FePd6Ag (P4/mmm) | EAM (force field) (remark: without LO-TO splitting) | highest phonon wavenumber at q = 0 (without LO–TO splitting) 220 cm⁻¹
VCr₄P₃ (I4/mcm) | DFT-PBE | largest on-site spin moment 0.800 μB
Li₅AgCl₆ (P3̄m1) | DFT (r2SCAN) | electron effective mass 0.81 m_0
Nb₃ZrO₈ (Cmmm) | DFT (r2SCAN) | lattice parameter a 7.082 Å | b lattice parameter 9.993 Å | length of lattice vector c 3.540 Å | density ρ 6.602 g/cm3 | average nearest-neighbor distance ⟨d_NN⟩ 2.154 Å | distance from zirconium to the closest atom in its first coordination shell 2.184 Å
PbGe₁₁ (P3m1) | PET-OMAD-S (machine-learned potential) | lowest ω_opt(Γ) (< 0 if imaginary) 23.38 cm⁻¹
ordered NaCl₀.₈Br₀.₂ (R3̄m), under biaxial strain of -2.25% in the (0001) plane, other dimensions fixed | optB88-vdW | computed minimum vertical band gap 4.301 eV
CuGaS₂ (copper thiogallate) (P4/mmm), -2.4% [001] uniaxial strain | PBE+D3(BJ) | lowest ω_opt(Γ) (< 0 if imaginary) 54.25 cm⁻¹
ordered Sn₀.₅Ge₀.₅O₂ (Cmmm), under +0.75% shear between [010] and [001] | SevenNet-0 (machine-learned potential) | lowest ω_opt(Γ) (< 0 if imaginary) 133.6 cm⁻¹
B11 TiAg (P4/nmm) | revPBE | mean density of states in a window of roughly ±0.2 eV centred on E_F 0.624 states/eV per atom
AgNO₃ (lunar caustic) (R3̄c), constrained to the NaNO₃ lattice | DFT (r2SCAN) | computed minimum vertical band gap 1.777 eV
NaLaHf₂O₆ (Fm3̄m) | hybrid DFT (HSE06) | computed minimum vertical band gap 4.654 eV
Li2RhGa (F-43m) | DFT (LDA) (remark: without LO-TO splitting) | highest phonon wavenumber at q = 0 (without LO–TO splitting) 452 cm⁻¹
GeSi3 (P3m1), +2% biaxial strain in the (10-10) plane, other dimensions held | GFN1-xTB (tight binding) (remark: without LO-TO splitting) | highest phonon wavenumber at q = 0 (without LO–TO splitting) 416 cm⁻¹ [experimental value: Si0.75Ge0.25 (diamond-type random alloy, Fd-3m): highest zone-centre phonon 502 cm⁻¹ (film, 300 K, Raman scattering)]
Hf2FeNi3 (P63/mmc) | DFT-PBE | E_f -0.40 eV/atom
Co2CuAg (P3m1) | DFT-PBE | E_f 0.21 eV/atom
CaF2-type cobalt disilicide | DFT-PBEsol | mean density of states in a window of roughly ±0.2 eV centred on E_F 0.340 states/eV per atom | mean magnitude of the group velocity on the Fermi surface 7.579 10⁵ m/s
ZrScInC (P6̄m2), biaxially strained by -1% in the (101̄0) plane | PET-MAD-S 1.6 (machine-learned potential) | strain energy 2.394 meV atom⁻¹ | mean in-plane normal stress in the tension-positive convention -2.155 GPa
InCu7O4 (C2/m), +2.4% biaxial strain in the (001) plane | DFT-PBE | lattice parameter a 6.604 Å | b lattice parameter 6.221 Å | length of lattice vector c 8.858 Å | density ρ 5.768 g/cm3 | average nearest-neighbor distance ⟨d_NN⟩ 1.920 Å | distance from oxygen to the closest atom in its first coordination shell 1.852 Å
ordered Sn₀.₁₈₇₅Si₀.₃₁₂₅Ge₀.₅ (Cm), Cm ordering, 46% unlike pairs | DFT-PBE | configurational energy relative to the ordered Cm structure containing 50% unlike pairs 15.61 meV atom⁻¹
ordered In₀.₇₅Al₀.₂₅Sb₀.₅P₀.₅ (Amm2) | r2SCANh | computed minimum vertical band gap 0.674 eV
β-quartz silicon(IV) oxide, +0.5% [11̄00] uniaxial strain | DFT (r2SCAN) (remark: doubtful) | directionally averaged hole effective mass (harmonic mean) 2.416 m_0
H₃OCl, sheet | DFT-PBE | z_max − z_min of the atomic positions 2.726 Å | lattice parameter a 4.749 Å | b lattice parameter 6.156 Å | avg. NN distance at the Cl site (3 neighbors) 1.901 Å
B2 platinum manganese (Pm3̄m) | optB86b-vdW (remark: not the ground state) | net spin moment 2.22 μB/atom
HfSiC2 (P3m1) | DFT (r2SCAN) (remark: without LO-TO splitting) | highest phonon wavenumber at q = 0 (without LO–TO splitting) 869 cm⁻¹
BiSbO₄ (bismuth antimonate) (P4̄m2) | SevenNet-0 (machine-learned potential) | lowest ω_opt(Γ) (< 0 if imaginary) -200.7 cm⁻¹
Sm₂V₁₇C₃ (R3̄m) | DFT-PBE | E_f -0.08 eV/atom
NbMoO4 (Pmn21) | DFT (r2SCAN) | mean density of states in a window of roughly ±0.4 eV centred on E_F 0.404 states/eV per atom
orthorhombic yttrium orthochromite, spin-restricted | PBE+U (remark: doubtful: it includes the strain energy of another functional's geometry) | ΔE vs. ferromagnetic start 3439 meV per Cr atom
Mg₃F₂Br₄ (I4/mmm), under biaxial strain of +2.4% in the (001) plane, other dimensions fixed | RPBE | directionally averaged hole effective mass (harmonic mean) 1.661 m_0 | strain energy 4.229 meV atom⁻¹ | mean in-plane normal stress in the tension-positive convention 1.044 GPa
Sn₂P (I4₁/amd), biaxially strained by +0.75% in the (001) plane | DFT (r2SCAN) | mean density of states in a window of roughly ±0.2 eV centred on E_F 0.352 states/eV per atom
pyrochlore lanthanum dititanate (Fd3̄m) | DFT-PBEsol | volume per atom 12.7 Å³ per atom [experimental value: La2Ti2O7 (P21): volume 12.65 Å³/atom (diffraction)]
antiperovskite ZnCNi₃ | DFT (LDA) (remark: without LO-TO splitting) | highest phonon wavenumber at q = 0 (without LO–TO splitting) 661 cm⁻¹